| Crystal | Space group | Case | observed | Method | Remark | Maximum zone-center phonon frequency (no LO-TO splitting) [cm^-1] |
|---|---|---|---|---|---|---|
| BaPtSn3 | I4mm | - | - | PET-OMat-S (machine-learned potential) | without LO-TO splitting | 161 |
| AgCd2GaSe4 | I-42m | - | - | DFT (PBEsol) | without LO-TO splitting | 234 |
| Au2AlGaS4 | I-4 | - | - | AM05 | without LO-TO splitting | 425 |
| tetragonal BaO2 | - | uniaxial [110] strain of -1.5% | unstrained BaO2 (I4/mmm): highest zone-centre phonon = 843 cm⁻¹ (powder, Raman) | DFT (PBEsol) | without LO-TO splitting | 918 |